Computed values

MACE-MPA-0 (machine-learned potential) predicts that ZrHf<sub>3</sub>O<sub>8</sub> in P-4m2 (at 12 gigapascals) has a volume per atom of 13.5 Å3/atom.
DFT (r2SCAN) predicts that Mn<sub>3</sub>Sn in P6<sub>3</sub>/mmc (remark: doubtful: it includes the strain energy of another functional's geometry) has a ΔE<sub>f</sub> of 0.16 eV per atom.
DFT-PBEsol gives a 2D slab of WMoO<sub>4</sub> a mean NN distance of 2.025 angstrom, a vertical distance between the top and bottom atoms of 2.451 angstrom, a unit-cell parameter a of 2.808 angstrom, a lattice parameter b of 4.864 angstrom and a ⟨d<sub>NN</sub>⟩ (O site, 3-fold coordination) of 2.032 angstrom.
PW91 predicts that Zn<sub>3</sub>O<sub>2</sub>S in Imm2 (remark: doubtful: it includes the strain energy of another functional's geometry) has a ΔE<sub>f</sub> of -1.22 eV per atom.
DFT-PBE predicts that WMoN2 in P3m1 (+1.2% biaxial strain in the (0001) plane) has a strain perpendicular to the (0001) plane of -0.912 %.
B3LYP predicts that PbSnO<sub>2</sub> in Pmma has a calculated E<sub>gap</sub> of 1.57 eV.
DFT-PBEsol gives a 2D slab of Mo<sub>3</sub>S<sub>4</sub>Te<sub>2</sub> (uniaxially strained by -1.6% along a shortest lattice vector) (remark: doubtful) an IP of 4.86 eV.
r2SCAN+rVV10 gives Lu2Pd2Pb in P4/mbm a volume per atom of 21.1 Å3/atom. As measured, it has a volume of 21.07 Å³/atom (diffraction).
DFT-PBE predicts that a 2D slab of InSbTe<sub>3</sub> (uniaxial Δa/a<sub>0</sub> = +2% at fixed transverse dimensions, with a the shortest lattice vector) has a mean NN distance of 2.927 angstrom, a vertical distance between the top and bottom atoms of 7.114 angstrom, a shortest bond length from In to its first coordination sphere of 2.892 angstrom and a longest In bond length in the first coordination shell of 3.385 angstrom.
DFT-PBEsol predicts that sodium iron trifluoride (NaFeF<sub>3</sub>) in Cmcm (magnetic ordering: ferromagnetic) has a DOS within ~0.2 eV of E<sub>F</sub> of 0.542 states/eV per atom, a spin polarization P close to the Fermi level of -100 % and a largest local spin magnetic moment μ<sub>spin</sub> of 3.396 Bohr magnetons. When NaFeF3 (Pnma) is measured, the ordered moment is 4.246 μB (for Fe, 2 K, neutron powder diffraction).
DFT-PBEsol gives NiPt<sub>7</sub>Si<sub>8</sub> in Pm (remark: doubtful: it includes the strain energy of another functional's geometry) a ΔE<sub>f</sub> of -0.70 eV per atom.
PET-MAD-S 1.6 (machine-learned potential) gives Ge<sub>3</sub>Si<sub>3</sub>N<sub>8</sub> in Pm a volume per atom of 11.3 Å3/atom.
DFT (r2SCAN) gives TlTi<sub>5</sub>S<sub>8</sub> in C2/m ((001)-plane biaxial strain: +1.2%) (remark: doubtful: the average over energy may be far from the value at the Fermi level itself, and can even change the other way) a DOS within ~0.4 eV of E<sub>F</sub> of 0.621 states/eV per atom.
SevenNet-l3i5 (machine-learned potential) predicts that In2Ga3Sb5 in C2 has a wavenumber of the lowest-lying optical phonon at the Brillouin zone centre (negative if imaginary) of 48.38 cm⁻¹.
LAK predicts that Au<sub>3</sub>Ag<sub>3</sub>Sb<sub>2</sub> in P-6m2 (remark: doubtful: it includes the strain energy of another functional's geometry) has a ΔE<sub>f</sub> of 0.17 eV per atom.
SevenNet-0 (machine-learned potential) predicts that TaSnS<sub>4</sub> in Cmmm (at 3 gigapascals) has a volume per atom of 22.3 Å3/atom.